Calculated properties

Ba2In2O5 [C2/m] by DFT-HSE06 → calculated band gap 3.17 eV; vs observed: Ba2In2O5 (Ima2): optical gap = 2.94 eV (at an unstated temperature, by diffuse reflectance spectroscopy, on a polycrystal)
Ti4Nb2Ga3C3 [C2/c] by DFT-r2SCAN → nearest neighbours (Ti–C) 2.11 Å, nearest neighbours (Nb–C) 2.15 Å, nearest neighbours (Ti–Ga) 2.80 Å
BaCr4Sb2O12 [I4/m] by r2SCAN+U → formation energy -2.30 eV per atom
Rh4InBi12 [Im-3] by r2SCAN+rVV10 → mean Bader charge (Rh) -0.57 e, mean Bader charge (In) 0.34 e, mean Bader charge (Bi) 0.16 e
RbSrCuF6 [Imma] by DFT-r2SCAN → volume 16.2 Å³ per atom
ScCo2B2C [I4/mmm] by DFT-r2SCAN (remark: metallic, and in good metals electrons carry most of the heat) → bulk over shear modulus 2.21, longitudinal sound speed 7.87 km/s, transverse sound speed 4.18 km/s, mean sound speed 4.67 km/s, Debye temperature 647 K, minimum lattice thermal conductivity 2.0 W/(m K)
Pd9Au2In [P4/mmm] by DFT-r2SCAN → states at the Fermi level per eV per atom of its element (Pd 4d) 1.11, states at the Fermi level per eV per atom of its element (Au 5d) 0.15, states at the Fermi level per eV per atom of its element (In 5s) 0.14, states at the Fermi level per eV per atom of its element (In 5p) 0.18
K2NaThF8 [Pmmm] by r2SCAN shifted to the HSE06 gap → refractive index at 589 nm (along a) 1.42, refractive index at 589 nm (along b) 1.55, refractive index at 589 nm (along c) 1.43
C15H10ClNO2 [P-1] by r2SCAN+rVV10 → bulk modulus 14 GPa
Ca6PtZn5 [Cmmm] by DFT-r2SCAN → states at the Fermi level per eV per atom of its element (Ca 3d) 0.60, states at the Fermi level per eV per atom of its element (Pt 5d) 0.16, states at the Fermi level per eV per atom of its element (Zn 3d) 0.005
SrY5In3 [P63/mcm] by DFT-r2SCAN → field gradient Vzz (Sr) 2.46 ×10²¹ V/m², field gradient's asymmetry (Sr) 0.00, quadrupole coupling size (Sr) 18.1 MHz, highest NQR line (Sr) 3.02 MHz, field gradient Vzz (In) -4.08 ×10²¹ V/m², field gradient's asymmetry (In) 0.35
Ba2SrGa2As4 [C2/m] by r2SCAN+rVV10 shifted to the HSE06 gap → refractive index at 589 nm (at 8° from c) 3.54, refractive index at 589 nm (along b) 3.69, refractive index at 589 nm (nearly perpendicular to the bc plane) 3.85
Gd2CF2 [P-3m1] by DFT-r2SCAN → bulk modulus 119 GPa
Rb3YBi2S6 [C2/m] by r2SCAN+rVV10 shifted to the HSE06 gap → refractive index at long wavelengths 2.52, electronic permittivity 6.33, refractive index at 589 nm 2.73, birefringence at long wavelengths 0.210, birefringence at 589 nm 0.291, Abbe number 9.0
Y5Te6 [C2/m] by r2SCAN+rVV10 → volume 30.9 Å³ per atom
La3Ni4Ge2 [C2/m] by DFT-r2SCAN → interband ε2 (3 eV) 11, interband ε2 (5 eV) 6.8